Crystal  Space group  System  expt.  Functional  Remark  Result
Be2Pt3(0001) surface  P-3m1  -  -  r2SCAN meta-GGA  -  E_surf 2.17 J/m^2
TiHf16Sc7N16  Fmmm  -  -  r2SCAN meta-GGA  -  density 10.27 g/cm3; energy relative to the most stable decomposition products 131 meV per atom; E_coh 6.86 eV per atom; DOS(EF) 0.42 per eV per atom
AZTS  I-42m  -  -  r2SCAN+rVV10  -  energy separation to the next conduction band at the CBM 2.20 eV; minimum splitting between the top two valence bands near the VBM 0.00 eV; smallest principal effective mass of holes 0.79 mₑ; highest hole effective mass in any crystal direction 0.90 mₑ; abs(Ev↑ − Ev↓) 0.00 eV; energy separation between the highest and second-highest valence bands at the VBM k-point 0.00 eV
Ru4LaB4(110) surface  P4_2/n  -  -  r2SCAN meta-GGA  on (110), O next to La, H to La and Ru  r2SCAN activation energy for dissociation of adsorbed H2O 0.40 eV; r²SCAN co-adsorption energy of adjacent H2O fragments -1.83 eV; r2SCAN saddle-point energy for H2O dissociation -0.762 eV
YGe3(131) surface  Cmcm  -  -  RPBE  on (131), next to Ge and Y  dissociative adsorption barrier of gas-phase H2 (RPBE) 0.64 eV; activation barrier Ea for H2(ads) dissociation calculated with the RPBE functional 0.72 eV; RPBE transition-state energy for H2 dissociation 0.64 eV; RPBE energy of H2 fragments coadsorbed on neighboring sites 0.30 eV
Nb2Ni3Ga  P63/mmc  (10-12) surface  -  r2SCAN meta-GGA  -  E_surf 2.39 J/m^2
AlBeLa3S7  P6_3  -  -  HSE06 hybrid DFT  -  theoretical band gap 3.01 eV
B2 nickel monoaluminide(211) surface  Pm-3m  spin-restricted  NiAl (Pm-3m): work function = 4.8 eV (single crystal, (110) face)  r2SCAN meta-GGA  -  workfunction 4.69 eV
TlCo2Th2(201) surface  P4/mbm  -  -  r2SCAN meta-GGA  on (201), N next to Co and Th, H to Co  r2SCAN activation energy for dissociation of adsorbed NH3 0.67 eV; r2SCAN saddle-point energy for NH3 dissociation -0.149 eV
RhBiTe  P2_13  neutral missing Te atom  -  r2SCAN+rVV10  -  ΔM_tot per vacancy 0.00 Bohr magnetons
Sr3B6O11F2  P21  (10-2) surface  -  r2SCAN meta-GGA  -  E_surf 0.81 J/m^2
moissanite-6H (carborundum)  -  -  -  G0W0@r2SCAN  -  theoretical direct–fundamental quasiparticle gap difference (G₀W₀, electron–hole interaction neglected) 1.21 eV